DFT results

compound; symmetry; system; functional; remark; result; observed
epsilon-Au3In; -; -3% uniaxial strain along [001]; PET-MAD-S 1.6 (machine-learned potential); -; lowest ω_opt(Γ) (< 0 if imaginary) 39.41 cm⁻¹; -
Sn2PbSi; P-6m2; -2% uniaxial strain along [0001]; r2SCAN+SOC; doubtful; electronic density of states near the Fermi level (within about 0.2 eV) 0.135 states/eV per atom; -
AlO4P; I-4, #82; -; PET-OMAD-S (machine-learned potential); -; average volume per atom 16 Å³ per atom; AlO4P (P3221): volume 12.88 Å³/atom (298 K, diffraction)
Hf2NZn; Cmcm, #63; -; optB86b-vdW; -; electronic density of states near the Fermi level (within about 0.2 eV) 0.418 states/eV per atom; -
Cu2ScSi2Y; Imm2, #44; -; r2SCAN+D3(BJ); -; ΔE_f -0.7 eV per atom; -
PbGe8Si3; P3m1; +0.75% shear strain between [1-100] and [11-20]; PBEsol; -; "ΔE vs. the undeformed cell 0.167 meV per atom; τ 0.294 GPa"; -
Pt2Mo-type Ni2V; -; -; PBEsol; -; electron-phonon resistivity at 300 K 14 micro-ohm cm; -
La2Rh2Sb; Immm; -; r2SCAN; -; average volume per atom 23 Å³ per atom; -
Ta4CN3; Cmm2; -; r2SCAN; -; "a-axis lattice constant 5.748 Å; unit cell dimension b 5.923 Å; c-axis lattice parameter 5.132 Å; mass per unit volume 14.78 g/cm^3; average nearest-neighbour interatomic distance 2.225 Å"; -
L12 GeNi3; Pm-3m, #221; -; LDA (VWN); -; "electronic density of states near the Fermi level (within about 0.2 eV) 0.586 states/eV per atom; average band velocity magnitude at E_F 1.434 10⁵ m/s"; -
AsBi3Ga3In; Amm2, #38; +1% biaxial strain in the (001) plane, other dimensions held; PBEsol; -; calculated bandgap energy 0.0 eV; -
chalcopyrite Sb2SnZn; -; +1.5% biaxial strain in the (110) plane; GAM; -; "ΔE vs. the undeformed cell 3.112 meV per atom; average of the two in-plane principal stresses (tension taken as positive) 1.026 GPa"; -
Co4CuSc5; P4/mmm, #123; -; HSE06; -; average volume per atom 15 Å³ per atom; -
AlLa2Pt; Amm2, #38; -; PET-MAD-S 1.6 (machine-learned potential); -; "VRH shear modulus G 11.52 GPa; E_Hill 32.46 GPa; Poisson's ratio (Voigt–Reuss–Hill average) 0.408; polycrystalline longitudinal sound velocity 3.113 km s⁻¹; polycrystalline shear wave velocity 1.224 km s⁻¹; elastic-constant Debye temperature T_D 137.7 K"; -
TiNbCr4; F-43m; -; r2SCAN; -; electronic density of states near the Fermi level (within about 0.2 eV) 0.585 states/eV per atom; -
AuI4Li2Na; I-42m, #121; -; SevenNet-0 (machine-learned potential); -; ΔE_f -1.0 eV per atom; -
C2SiTi; P-4m2, #115; -; HSEsol; -; calculated minimum vertical band gap 1.546 eV; -
Au2GeSTe2; P3m1, #156; -; r2SCAN; -; electronic density of states near the Fermi level (within about 0.2 eV) 0.463 states/eV per atom; -
Al3Fe2; P-3m1, #164; -; PBEsol+SOC; not the ground state; magnetic moment per atom 0.7 μ_B/atom; -
Cd4Mg2S3Se3; P3m1, #156; -; r2SCAN; -; "a-axis lattice constant 4.208 Å; c-axis lattice parameter 20.51 Å; mass per unit volume 4.390 g/cm^3; average nearest-neighbour interatomic distance 2.544 Å; shortest bond length from S to its first coordination sphere 2.453 Å; distance from S to its farthest first-shell neighbor 2.560 Å"; -
GePdSi; Pmn2_1, #31; -; OFR2; -; calculated bandgap energy 0.0 eV; -
N2W; P-6m2, #187; +2.4% biaxial strain in the (10-10) plane; r2SCAN; -; static ε_r 14; -
C2NNbTi2; Amm2, #38; -; optPBE-vdW; -; average volume per atom 11 Å³ per atom; -
CoRh2Pt; I-4m2; on the lattice of RuRh2Pt; r2SCAN; -; "electronic density of states near the Fermi level (within about 0.2 eV) 1.137 states/eV per atom; average band velocity magnitude at E_F 3.127 10⁵ m/s; degree of spin polarisation around E_F -0.79 %; maximum local spin moment 2.269 Bohr magnetons"; -